niobium titanium nitride NbTiN2 in #160 / PET-MAD-S 1.6 (machine-learned potential) (remark: without LO-TO splitting) / highest optical phonon frequency at Γ: 582 cm-1
Rb3NbO8 in I-42m / DFT-PBEsol (remark: without LO-TO splitting) / highest optical phonon frequency at Γ: 913 cm-1; vs expt.: highest zone-centre phonon = 838 cm⁻¹ (powder, Raman)
fluorite-type CoSi2 / DFT-PBE (remark: without LO-TO splitting) / highest optical phonon frequency at Γ: 332 cm-1
AlB2-type MgB2 in P6/mmm, at 10 GPa / DFT-r2SCAN (remark: without LO-TO splitting) / highest optical phonon frequency at Γ: 736 cm-1
ordered Cd0.5Zn0.5S in #115, +1.2% (001) biaxial strain / PET-OMAD-S+D3(BJ) (machine-learned potential) (remark: without LO-TO splitting) / highest optical phonon frequency at Γ: 311 cm-1
thallium yttrium sulfide TlYS2 in #166 / PET-OMAD-S (machine-learned potential) (remark: without LO-TO splitting) / highest optical phonon frequency at Γ: 265 cm-1
AgAl3 in P4/mmm / DFT-PBEsol (remark: without LO-TO splitting) / highest optical phonon frequency at Γ: 292 cm-1
scandium indium nitride Sc2InN3 in #139, +1.5% (001) biaxial strain / DFT-PBEsol (remark: without LO-TO splitting) / highest optical phonon frequency at Γ: 580 cm-1
B3 BeTe, at 6 GPa / DFT (LDA) (remark: without LO-TO splitting) / highest optical phonon frequency at Γ: 542 cm-1; vs expt.: BeTe (F-43m): highest zone-centre phonon = 461 cm⁻¹ (film, Raman scattering)
B20 CoSi / DFT-PBEsol (remark: without LO-TO splitting) / highest optical phonon frequency at Γ: 441 cm-1; vs expt.: highest zone-centre phonon = 420 cm⁻¹ (single crystal, infrared reflectivity)
fluorite-type NbH2 / DFT-r2SCAN (remark: without LO-TO splitting) / highest optical phonon frequency at Γ: 1292 cm-1
hafnium palladium silicide HfPdSi in #62 / PET-OMAD-S (machine-learned potential) (remark: without LO-TO splitting) / highest optical phonon frequency at Γ: 359 cm-1
WMoSi in F-43m / DFT-r2SCAN (remark: without LO-TO splitting) / highest optical phonon frequency at Γ: 263 cm-1
B32 NaIn, under biaxial strain of +2.4% in the (001) plane, other dimensions fixed / MACE-MPA-0 (machine-learned potential) (remark: without LO-TO splitting) / highest optical phonon frequency at Γ: 151 cm-1
wurtzite HgS / PET-OMAD-S (machine-learned potential) (remark: without LO-TO splitting) / highest optical phonon frequency at Γ: 285 cm-1; vs expt.: HgS (P3121): highest zone-centre phonon = 342 cm⁻¹ (Raman and infrared spectroscopy)
Ti-Cu-Al compound TiCuAl4 in #139 / DFT-PBEsol (remark: without LO-TO splitting) / highest optical phonon frequency at Γ: 412 cm-1